| Formula | Space group | Case | expt. | Functional | Result |
|---|---|---|---|---|---|
| SrLaGaO4 | I4mm, no. 107 | +1.5% biaxial (110) strain at constant perpendicular cell length | - | vdW-DF-cx | ΔE vs. the undeformed cell 6.515 meV atom⁻¹; mean biaxial stress (tension positive) 4.976 GPa |
| NiAgCu4 | Pm, no. 6 | - | - | SevenNet-l3i5 (machine-learned potential) | formation energy from the elements 0.08 eV/atom |
| LuGaAl2O6 | R3, no. 146 | - | - | MACE-MPA-0 (machine-learned potential) | lowest zone-center optical phonon frequency (negative if imaginary) 145.4 1/cm |
| VNb2WC4 | Pmm2, no. 25 | - | - | MACE-MPA-0 (machine-learned potential) | V/N 10.8 Å^3/atom |
| CdI2-type MgI2 | - | - | volume = 34.18 Å³/atom (150 K, diffraction) | optB88-vdW | V/N 35.2 Å^3/atom |
| MgZn3Te4 | Amm2 | -0.75% biaxial strain in the (001) plane | - | r2SCAN | V/N 29.6 Å^3/atom |
| TlAuSe | P4/mmm, no. 123 | under 15 GPa | - | PBEsol | lattice parameter a 3.508 Å; unit-cell parameter c 5.481 Å; ρ_calc 11.83 g/cm^3; nearest-neighbor distance averaged over all atoms 2.567 Å; avg. NN distance at the Au site (4 neighbors) 2.481 Å |
| GaInSiGeO7 | P1, no. 1 | - | - | MACE-MPA-0 (machine-learned potential) | compression modulus 133 GPa |
| calcite CaCO3 | - | ε_biax = +1.6% in the (0001) plane | - | r2SCAN | hole effective mass (harmonic mean over directions) 2.768 m0; ΔE vs. the undeformed cell 2.543 meV atom⁻¹; mean biaxial stress (tension positive) 2.227 GPa |
| MoWO5 | I4mm, no. 107 | - | - | LDA | density of states N(E) averaged over approximately EF ± 0.2 eV 0.414 states/eV per atom |
| ordered In0.5Ga0.5S0.5Se0.5 | P-6m2, no. 187 | - | - | r2SCAN+rVV10 | theoretical band-gap energy 1.02 eV |
| B1 LaAs | - | +1.5% uniaxial deformation along [110] | - | optB88-vdW | lowest zone-center optical phonon frequency (negative if imaginary) 122.8 1/cm |